DFT (r2SCAN) gives Cs₂Ba₄Sc₂₂Ge₆N₁₇ (I4/mmm, no. 139) (remark: the magnetic order is undecided) a largest atomic moment of 0.06 μB, a magnetisation of 0.01 T and a size of the spin polarisation at Fermi level of 40 %.
r²SCAN+U+rVV10 gives La2NiO4 (Cmce) a largest atomic moment of 1.60 μB, a magnetisation of 0.00 T and a lead of parallel spins over the best other order of -126 meV per magnetic atom. When it is measured, the ordered moment is 1.7 μB (for Ni, roughly, by neutron diffraction).
DFT (r2SCAN) predicts that Mn₃Co₇Si₂ (Immm, no. 71) has a largest atomic moment of 3.20 μB, a magnetisation of 1.72 T, a size of the spin polarisation at Fermi level of 67 % and a lead of parallel spins over the best other order of 79 meV per magnetic atom.
hybrid DFT (HSE06) gives Sr₇BeMn₁₆F₄₈ (P31m, no. 157) (remark: the magnetic order is undecided) a largest atomic moment of 4.29 μB, a magnetisation of 0.00 T and a lead of parallel spins over the best other order of -2 meV per magnetic atom.
r²SCAN+U gives La₂CeNiO₆ (P4/mmm, no. 123) a largest atomic moment of 1.59 μB, a magnetisation of 0.00 T and a lead of parallel spins over the best other order of -133 meV per magnetic atom.
DFT (r2SCAN) predicts that Fe2MnGa (P4/mmm) has a largest atomic moment of 3.16 μB, a magnetisation of 1.88 T, a size of the spin polarisation at Fermi level of 68 % and a lead of parallel spins over the best other order of 29 meV per magnetic atom.
DFT (r2SCAN) gives MnPd8Cu2 (C2/m) a largest atomic moment of 4.17 μB, a magnetisation of 0.00 T, a size of the spin polarisation at Fermi level of 0.00 % and a lead of parallel spins over the best other order of -11 meV per magnetic atom.
DFT (r2SCAN) gives Sc18Co8Ga4GeSi (P4/mmm) (remark: the magnetic order is undecided) a largest atomic moment of 1.42 μB, a magnetisation of 0.19 T, a size of the spin polarisation at Fermi level of 52 % and a lead of parallel spins over the best other order of -1 meV per magnetic atom.
r²SCAN+rVV10 predicts that plutonyl sulfate (PuO₂(SO₄)) (C2/c, no. 15) (remark: the magnetic order is undecided) has a largest atomic moment of 1.61 μB, a magnetisation of 0.19 T and a lead of parallel spins over the best other order of 0.0 meV per magnetic atom.
DFT (r2SCAN) gives CaMn₂GaSiTe₆ (P31c, no. 159) a largest atomic moment of 4.41 μB, a magnetisation of 0.33 T, a size of the spin polarisation at Fermi level of 98 % and a lead of parallel spins over the best other order of 39.4 meV per magnetic atom.
DFT (r2SCAN) gives ScTi₅N₃ (P2/m, no. 10) (remark: the magnetic order is undecided) a largest atomic moment of 0.08 μB, a magnetisation of 0.02 T and a size of the spin polarisation at Fermi level of 5 %.
r²SCAN+U+rVV10 gives YWMoO₆ (Pna2₁, no. 33) a largest atomic moment of 1.65 μB, a magnetisation of 0.00 T and a lead of parallel spins over the best other order of -2.8 meV per magnetic atom.